Calculated properties

With DFT (PBE), we obtain for MgO4Zn3 (space group P3m1) (biaxially strained by -1.5% in the (0001) plane) an electron effective mass of 0.20 electron masses.
Calculations on Ge2Si4Ta2Ti (space group C2) with MACE-MPA-0 (machine-learned potential) yield a bulk modulus of 199 GPa.
With PET-OMat-S (machine-learned potential), we obtain for AgAuBi2Cd2 (space group R3m) a volume of 26.4 Å³ per atom.
Calculations on Pb2NCl (space group R-3m) with PET-MAD-S 1.6 (machine-learned potential) (remark: without LO-TO splitting) yield a highest zone-center phonon of 377 cm⁻¹.
With WC, we obtain for H8KLi3N4 (space group I-4) (remark: doubtful: it includes the strain energy of another functional's geometry) a formation energy of -0.49 eV per atom.
With DFT (PBE), we obtain for AlGaIn2O6 (space group Cm) (biaxially strained by -0.5% in the (100) plane) a lattice constant a of 12.68 Å, a lattice constant b of 3.222 Å, a lattice constant c of 5.999 Å, a density of 5.777 g/cm³, a mean distance to the nearest neighbour of 1.932 Å and a shortest distance from Ga to its first shell of neighbours of 1.953 Å.
Calculations on ClCsI2Sn (space group P4/mmm) (pressurized to 2 GPa) with MACE-MPA-0 (machine-learned potential) yield a volume of 40.7 Å³ per atom.
Calculations on BaCa3O (space group Pm-3m) with MACE-MPA-0 (machine-learned potential) yield a bulk modulus of 26 GPa.
With DFT (PBE), we obtain for PdSi2 (space group I4/mcm) a density of states within about 0.2 eV of the Fermi level of 0.360 states/eV per atom.
Calculations on zincblende GeSi (space group F-43m) with DFT (PBE) (remark: without LO-TO splitting) yield a highest zone-center phonon of 397 cm⁻¹. In the lab, Si0.5Ge0.5 (diamond-type random alloy, Fd-3m) shows a highest zone-centre phonon of 490 cm⁻¹ (film, 300 K, Raman scattering).
Calculations on O8Si3Sn (space group C2/m) (pressurized to 9 GPa) with DFT (PBEsol) yield a volume of 8.6 Å³ per atom.
Calculations on AlC2MgZr4 (space group P-6m2) with DFT (PBEsol) yield a density of states within about 0.2 eV of the Fermi level of 0.621 states/eV per atom.
With SevenNet-l3i5 (machine-learned potential), we obtain for Au2K3O2Rb3 (space group P-4m2) (under uniaxial strain of +1.2% in the [110] direction) a volume of 32.9 Å³ per atom.
With DFT-LDA, we obtain for BaPbN2C2S2Cl2 (space group Pm) (-2.4% uniaxial strain along [010], other dimensions held) a theoretical smallest direct gap of 2.770 eV.
Calculations on layered α-lithium aluminate (biaxially strained by -0.5% in the (11-20) plane) with PET-MAD-S 1.6 (machine-learned potential) yield a volume of 7.9 Å³ per atom. Experiment gives unstrained LiAlO2 (P41212) a volume of 10.52 Å³/atom (diffraction).
With r2SCAN meta-GGA, we obtain for Mo2W (space group Fmmm) (+2% strain along [001], no Poisson relaxation) a density of states within about 0.2 eV of the Fermi level of 0.490 states/eV per atom and a mean Fermi velocity of 8.132 10⁵ m/s.
With DFT (PBE), we obtain for L12 MnPd3 (space group Pm-3m) a volume of 15.1 Å³ per atom. Measurements on MnPd3 (I4/mmm) find a volume of 14.83 Å³/atom (diffraction).
With r2SCAN meta-GGA, we obtain for GeNi3Pd3Si2 (space group P-6) a density of states within about 0.2 eV of the Fermi level of 0.244 states/eV per atom.
With HSE06@PBE, we obtain for monoclinic zirconia (biaxially strained by -3% in the (001) plane) a theoretical band gap of 5.89 eV. Measurements on unstrained ZrO2 (P21/c) find a band gap of 5.3 eV.
Calculations on lead tellurite (space group P21/m) (under uniaxial strain of -1% in the [010] direction) with r2SCAN meta-GGA yield an electron effective mass of 1.48 electron masses.
Calculations on 2H-tungsten diselenide (+3% strain along [11-20], no Poisson relaxation) with PBE+D3(BJ) (remark: without LO-TO splitting) yield a highest zone-center phonon of 301 cm⁻¹. In experiments on unstrained WSe2 (P63/mmc), the highest zone-centre phonon is 310 cm⁻¹ (resonant Raman scattering).
Calculations on barium chloride (space group Pnma) with PET-OMat-S+D3(BJ) (machine-learned potential) yield a volume of 29.5 Å³ per atom. In the lab, BaCl2 (Pnma) shows a volume of 29.24 Å³/atom (diffraction).
Calculations on HfSSe (space group P3m1) with DFT-LDA yield a hole mass (harmonic mean over directions) of 0.270 m_e, a shear modulus (Hill average) of 28.53 GPa, a Young's modulus (Hill average) of 69.14 GPa, an elastic constant C11 of 137.9 GPa and an elastic constant C12 of 27.32 GPa.
With DFT (PBEsol), we obtain for lithium iron arsenide (space group P4/nmm) a volume of 14.1 Å³ per atom. Experimentally, LiFeAs (P4/nmm) has a volume of 14.94 Å³/atom (100 K, diffraction).
Calculations on germanium with MS2 yield a theoretical band gap of 0.47 eV.
With r2SCAN meta-GGA, we obtain for SiC (space group P63/mmc) a formation energy of 0.50 eV per atom. Experiment gives SiC (cubic, beta, F-43m) a formation enthalpy of -65.3 kJ/mol (298.15 K).
Calculations on Mg4NaSc (space group F-43m) (under uniaxial strain of +1.2% in the [111] direction) with SevenNet-0 (machine-learned potential) yield a volume of 25.6 Å³ per atom.
Calculations on GaN3Sc2 (space group Cm) with DFT (PBE) yield a hole mass (harmonic mean over directions) of 0.487 m_e.
With HSE06+D3(BJ), we obtain for Sb2SSeTe (space group R3m) (remark: doubtful: the step to a band edge, which was taken from another method's bands, may not hold here) a theoretical smallest direct gap of 0.312 eV.
Calculations on arsenopyrite (iron arsenic sulfide) (biaxially strained by -2.25% in the (001) plane) with DFT (PBE) yield an electron effective mass of 2.12 electron masses.
Calculations on CGeSi2 (space group P3m1) (pressurized to 8 GPa) with DFT (PBEsol) yield a density of states within about 0.4 eV of the Fermi level of 0.269 states/eV per atom.
Calculations on AgLaO2 (space group R-3m) (lattice fixed to that of NaLaO2) with SevenNet-0+D3(BJ) (machine-learned potential) yield a lowest optical phonon at the zone centre (negative if imaginary) of 47.71 cm⁻¹.